C<sub>4</sub>H<sub>3</sub>BrN<sub>2</sub> (P2<sub>1</sub>/c), pressure: 2 GPa by rVV10 → volume 10.9 Å³/atom; vs experimental value: C4H3BrN2 (P21/c) at ambient pressure: volume 12.61 Å³/atom (193 K, diffraction)
F5 Ga1 Sn1 (C2/c) by r2SCAN (remark: doubtful: it includes the strain energy of another functional's geometry) → heat of formation -2.66 eV/atom
Zr6ZnBi2 (P-62m) by r2SCAN → heat of formation -0.42 eV/atom
Pt1 Sc1 Si1 (I4<sub>1</sub>md) by PBEsol → heat of formation -1.05 eV/atom
As2 Au1 In1 (C2/m), -1.6% isotropic strain within the (001) plane by r2SCAN → volume 22.1 Å³/atom
Cs1 F6 I1 (R-3m) by PBEsol (remark: without LO-TO splitting) → maximum zone-center phonon frequency (no LO-TO splitting) 560 cm-1
S4 Ta1 Y1 (P2/m) by HSE06+D3(BJ) → heat of formation -1.62 eV/atom
Cd3 Hg4 Se2 Te5 (R3m) by SevenNet-0 (machine-learned potential) → heat of formation -0.34 eV/atom
Ga2AlP3 (Cm), at 1 GPa by CHGNet 0.3.0 (machine-learned potential) → volume 20.6 Å³/atom
Ni3 Ta1 (Pmmn), -1.5% isotropic strain within the (001) plane by EAM (force field) → strain energy 5.607 meV/atom, average in-plane stress (σ<sub>xx</sub> + σ<sub>yy</sub>)/2 (tensile > 0) -5.018 GPa
Al1 Ga1 In1 Ir2 Pd1 Ta3 (Pm), -0.75% [001] uniaxial strain by r2SCAN → volume 16.1 Å³/atom
C<sub>20</sub>H<sub>12</sub>N<sub>4</sub>S<sub>4</sub> (C2/c) by DD-RSH-CAM → calculated E<sub>g</sub> (direct) 2.533 eV